We ran r²SCANh on O40 Sn1 Sr15 W8 (P1) and found that its computed band gap with SOC is 3.29 eV, its mass per unit volume is 6.64 g/cm³ and its ΔE vs. competing phases is 29 meV/atom.
We ran hybrid DFT (HSE06) on BaHI (barium hydride iodide) (P4/nmm) and found that its computed minimum direct energy gap is 3.58 eV and its computed band gap with SOC is 3.46 eV.
When Cu1 Na2 Sb1 (Cmcm) is calculated with hybrid DFT (HSE06), the computed minimum direct energy gap is 1.26 eV and the computed band gap with SOC is 0.96 eV.
When Cs2 S3 Sn1 (C2/m) is calculated with r²SCAN+rVV10, the G is 6 GPa and the Young's modulus is 15 GPa.
We ran DFT (r2SCAN) on Cd1 Cu4 Ge2 O8 Zn1 (Pbcm) and found that its cell volume per atom is 11.7 Å3/atom.
We ran DFT (r2SCAN) on TlAgMgCdSe4 (P-42c) (no spin) and found that its formation enthalpy is -0.67 eV per atom.
We ran DFT (r2SCAN) on Ir1 Pt7 Si4 (P$\bar{4}$3m) and found that its net magnetization is 0.00 Bohr magnetons per atom.
We ran DFT (r2SCAN) on KNaLaNbO5 (P4/nmm) and found that its net magnetization is 0.00 Bohr magnetons per atom.
We ran DFT (r2SCAN) on Tl3LuIn2Se6 (C2/m) and found that its bulk modulus B$_0$ is 45 GPa.
When Ge4 Hf1 O12 Pb1 (C2/m) is calculated with r²SCAN+rVV10, the computed energy band gap is 1.81 eV.
We ran DFT (r2SCAN) on Ta4Ru3Pd2 (I4/mmm) and found that its mass per unit volume is 14.37 g/cm³, its ΔE vs. competing phases is 100 meV/atom and its N(E$_F$) is 0.81 per eV per atom.
When Mn2SnO6 (P-31m) (start: r²SCAN) is calculated with G₀W₀@r²SCAN, the r2SCAN+G0W0 band gap is 2.71 eV, the minimum direct quasiparticle gap within a single spin channel (G_0W_0, r²SCAN starting point) is 3.00 eV, the exchange splitting of the conduction band minimum from G0W0 on top of r2SCAN is 0.00 eV and the quasiparticle spin splitting of the VB edge in r²SCAN-based G_0W_0 is 0.00 eV.
When TaRhGe (Pnma) is calculated with DFT (r2SCAN), the cell volume per atom is 15.2 Å3/atom.
When Cs4 Sn2 Te7 (C2) is calculated with hybrid DFT (HSE06), the computed minimum direct energy gap is 1.75 eV.
We ran DFT (r2SCAN) on Ca1 Pt1 (Pnma) and found that its cell volume per atom is 22.8 Å3/atom.
We ran DFT (r2SCAN) on N5 Sc3 Ti5 (C2/m) and found that its mass per unit volume is 4.56 g/cm³, its ΔE vs. competing phases is 54 meV/atom, its atomisation energy per atom is 6.21 eV per atom and its N(E$_F$) is 0.40 per eV per atom.
When Pb6 S5 (C2/m) is calculated with r²SCAN+rVV10, the mass per unit volume is 7.78 g/cm³, the ΔE vs. competing phases is 100 meV/atom, the atomisation energy per atom is 3.60 eV per atom and the N(E$_F$) is 0.05 per eV per atom.
We ran DFT (r2SCAN) on the (110) surface of Sr3La5Mn4Ta4O24 (P1) and found that its surface energy γ is 1.03 J/m2.
We ran DFT (r2SCAN) on an O self-interstitial in Cs18 O17 Ti4 (P$\bar{1}$) and found that its binding energy of a single interstitial O atom is 1.14 eV, its ΔV$_{rel}$(O_i) is 11.7 Å3 and its net spin moment change of the simulation cell after inserting one oxygen atom is 0.00 μ_B.
We ran the study of a defect in HSE06 (with r²SCAN's lattice and size correction) on O vacancy in Ge7SiO16 (Pmmm) and found that its donor ionisation energy E$_C$ − E$_D$ calculated with HSE06 is 1.61 eV and its HSE06 energy separation between the deepest anion vacancy level and the nearer band edge is 1.61 eV.
When CuSb2 (Pnnm) is calculated with DFT (r2SCAN), the bulk modulus B$_0$ is 75 GPa.
In experiments on SbSBr (Pnma), the band gap is 2.2 eV. We ran an optimally tuned hybrid with spin-orbit coupling on SbSBr (antimony sulfobromide) (Pnma) and found that its computed energy band gap is 2.44 eV.
We ran DFT-PBEsol on N7 Ti8 (P4$_3$32) and found that its cell volume per atom is 9.9 Å3/atom.
When a (10$\bar{1}$4)-oriented surface of Al1 Mo1 O4 Zn1 (R3m) is calculated with DFT (r2SCAN), the surface energy γ is 1.45 J/m2.